First-principles data

- Cd6SSe5 in P3m1, no. 156: r2SCAN (remark: without LO-TO splitting) ω_max(Γ) 277 cm^-1
- intermetallic TaNiGa in F-43m, no. 216: PET-OMat-S (machine-learned potential) lowest optical phonon frequency at Γ (imaginary shown as negative) 197.1 cm^-1
- bcc K, biaxially strained by -1% in the (001) plane: MACE-MPA-0 (machine-learned potential) cell volume per atom 74.5 Å^3/atom [observed: unstrained K (Im-3m): volume 71.77 Å³/atom (66 K, diffraction)]
- CsRbThGeS4 in P2/m, no. 10: r2SCAN (remark: without LO-TO splitting) ω_max(Γ) 301 cm^-1
- Rb4HCl2Br in P2/m, no. 10, under uniaxial strain of -1% in the [100] direction: B1WC cell volume per atom 35.0 Å^3/atom
- Ga2AlPAs2 in I-4m2, no. 119: r2SCAN cell volume per atom 21.9 Å^3/atom
- indium scandium aluminum nitride (InScAl3N5) in R3m, no. 160, under uniaxial strain of -1.2% in the [0001] direction: r2SCAN E(ε) − E(0) 1.870 meV atom⁻¹, longitudinal stress in uniaxial tension (+) or compression (−) -4.079 GPa
- Ag2Pb2BrCl5 in Cm: HLE17 (remark: doubtful) reciprocal of the direction-averaged inverse hole effective mass 1.416 m0
- intermetallic Sc4Zn3CuSn4 in Imm2, no. 44: PBEsol formation enthalpy -0.50 eV per atom
- intermetallic Cd3Nd in Fm-3m, no. 225: PBEsol (remark: not the ground state) net spin moment 0.88 Bohr magnetons per atom
- FrCdICl2 in P4/mmm, no. 123: LDA+SOC incompressibility 36 GPa
- CsKAuAs in Ama2: r2SCAN cell volume per atom 33.8 Å^3/atom